Simulation summary

Within DFT (r2SCAN), MgTiPt2 (space group I4/mmm, no. 139) is found to have a formation energy per atom of -0.94 eV/atom.
Ba2SrMgTa2O9 (space group P-3m1) was studied in hybrid DFT (HSE06), where its calculated bandgap equals 4.83 eV.
BeZnP4 (space group P21/c, no. 14) was studied in DFT (r2SCAN), where its shear modulus equals 58 GPa and its Young's modulus equals 141 GPa.
Within r²SCAN+rVV10, In3Mo2Te4Se3 (space group P-6, no. 174) is found to have a mean atomic volume of 29.0 A^3/atom.
ZrTa2Be2C4 (space group R-3m) was studied in DFT (r2SCAN), where its calculated bandgap equals 0.00 eV.
Within hybrid DFT (HSE06), a neutral O vacancy (V_O) in BeRh2O4 (space group Pnma, no. 62) is found to have an E_f(VX) for the most electronegative element X of 3.80 eV and a vacancy-induced Δμ_tot of 0.00 μ_B.
Pt5AlSi (space group P4/mmm, no. 123) was studied in DFT (r2SCAN), where its formation energy per atom equals -0.74 eV/atom.
Within PBEsol ΔSCF, scaled to measurement, Lu2Si3O3N4 (space group P-421m, no. 113) is found to have an estimated energy of the first Ce³⁺ 4f–5d absorption band of 2.76 eV.
Within r²SCAN+rVV10, K5Bi4SbSe2S8 (space group R-3m, no. 166) is found to have a calculated bandgap of 0.81 eV.
Within DFT (r2SCAN), ordered Ga0.25Al1.75O3 (0001) (space group R-3, no. 148) is found to have an IP of 6.68 eV.
MgCN2 (space group R-3m, no. 166) was studied in DFT (r2SCAN), where its shear modulus equals 31 GPa and its Young's modulus equals 85 GPa.
Within DFT (r2SCAN), SrLaCu4 (11-24) (space group P6/mmm, no. 191) is found to have a γ_surf of 0.91 J m-2.